Calculated properties

GGA-PBEsol predicts that CaCuSb (space group P63/mmc) (at the lattice parameters of CaCuAs) (remark: without LO-TO splitting) has a top zone-centre optical mode of 297 cm^-1.

r²SCAN predicts that Na3TeH (space group Pm-3m) has a static dielectric constant κ of 11.2.

GFN1-xTB (tight binding) gives zinc-blende BAs (under uniaxial strain of +0.8% in the [110] direction) an E_strained − E_unstrained of 0.822 meV atom⁻¹ and a uniaxial stress (+ tensile, − compressive) of 2.467 GPa.

r2SCAN+D4 predicts that spinel ZnIn2O4 has a theoretical energy gap of 1.96 eV.

OFR2 gives SrGaSi (space group P-6m2) a cell volume per atom of 23.3 Å³ per atom.

DFT-LDA gives Mo2P3 (space group P-6m2) (+2.25% biaxial strain in (0001), no Poisson relaxation) a density of states within about 0.2 eV of the Fermi energy of 0.223 states/eV per atom, an E_strained − E_unstrained of 16.20 meV atom⁻¹ and a ⟨σ∥⟩ (tension positive) of 7.489 GPa.

r²SCAN gives HfNi5 (space group Cmmm) a ρ_calc of 10.98 g/cm³, a ⟨dNN⟩ of 2.490 Å, a unit cell dimension a of 3.644 Å, a lattice parameter b of 10.71 Å, a cell parameter along the c axis of 3.655 Å and an average distance from the Ni site to its 12 nearest neighbors of 2.556 Å.

PBEsol+DMFT predicts that Co2CuAl (space group Fm-3m) (at the lattice parameters of Rh2CuAl) has a theoretical energy gap of 0.00 eV.

SCAN predicts that NbIr (space group P4/mmm) has a density of states within about 0.2 eV of the Fermi energy of 0.767 states/eV per atom and a Fermi-surface average of vF of 6.369 10⁵ m/s.

PET-MAD-S 1.6 (machine-learned potential) gives Ge2C3 (space group R3m) a cell volume per atom of 10.7 Å³ per atom.

PET-OMAD-S (machine-learned potential) gives Rh2GeSb (space group Pmc21) an arithmetic mean of the Voigt and Reuss shear moduli of 59.48 GPa, a VRH-averaged elastic modulus E of 157.5 GPa, a VRH Poisson's ratio of 0.324, a longitudinal acoustic velocity (polycrystalline average) of 4.795 km s⁻¹, a transverse acoustic velocity vT in polycrystalline form of 2.445 km s⁻¹ and a Debye temperature (elastic) of 319.1 K.

r²SCAN gives Ga2Al2S2TeSe3 (space group P1) an avg. distance from Te to its 3 NNs of 2.628 Å.

HSE predicts that ZrTiNi4Si4 (space group Cmmm) has a density of states within about 0.4 eV of the Fermi energy of 0.444 states/eV per atom, an arithmetic mean of the Voigt and Reuss shear moduli of 79.06 GPa, a VRH-averaged elastic modulus E of 207.4 GPa, a highest zone-center phonon frequency of the computed cell of 520.7 cm^-1, a mixing energy relative to ZrNi2Si2 and TiNi2Si2 in the I4/mmm structure of 11.74 meV atom⁻¹ and a VRH Poisson's ratio of 0.311.

HSE gives V2MoCr (space group Cmmm) a theoretical energy gap of 0.00 eV.

r²SCAN gives Pb3GeS4 (space group Amm2) an E_form of -0.54 eV/atom.

HSE predicts that ZrNbPd2Ga2 (space group Pm) has a density of states within about 0.4 eV of the Fermi energy of 0.394 states/eV per atom and a mixing energy relative to NbPdGa and ZrPdGa in the I4mm structure of 7.225 meV atom⁻¹.

CAM-B3LYP predicts that C4N6 (space group Cmce) (P = 6 GPa) has a theoretical minimum direct energy gap of 5.982 eV.

HSE12s gives InGaN2 (space group R-3m) (P = 1.5 GPa) a theoretical minimum direct energy gap of 2.078 eV. When In0.5Ga0.5N (alloy, wurtzite, P63mc) is measured, the band gap is 1.75 eV (film, 295 K, optical absorption).

optB86b-vdW predicts that Mo2O3 (space group R-3c) (+1.5% uniaxial strain along [11-20]) has a density of states within about 0.2 eV of the Fermi energy of 0.159 states/eV per atom.

DD-RSH-CAM predicts that BeAg2TiO4 (space group I-42m) has a theoretical minimum direct energy gap of 4.040 eV.

r²SCAN gives AgAlS2 (space group P3m1) a cell volume per atom of 18.3 Å³ per atom. Measurements on it find a volume of 18.14 Å³/atom (diffraction).

HSE predicts that Rb2WOCl5 (space group I4mm) (under uniaxial strain of -0.75% in the [001] direction) has a cell volume per atom of 28.3 Å³ per atom.

HSE predicts that Ba2LaHfO6 (space group C2/m) (remark: doubtful: a missing or small moment may come from starting with too little spin, or none) has a theoretical energy gap of 0.00 eV.

LAK predicts that Ni2In-type Zr2Al has an E_form of -0.40 eV/atom.